| formula | space group | system | expt. | method | result |
|---|---|---|---|---|---|
| ScGa2Al3N6 | Cm | - | - | PBE | conduction-band effective mass 0.29 mₑ |
| AgZn | No. 227 | keeping the AgCd lattice | - | PBEsol | electronic DOS in a window of about ±0.2 eV centered on the Fermi energy 0.281 states/eV per atom; ⟨vF⟩ 13.08 10⁵ m/s |
| AlW2Mo3 | No. 6 | biaxially strained by +1% in the (100) plane | - | EAM (force field) | mean atomic volume 16.4 A^3/atom |
| face-centered cubic Ru | - | - | Ru (P63/mmc): volume 13.55 Å³/atom (diffraction) | PBEsol | mean atomic volume 13.4 A^3/atom |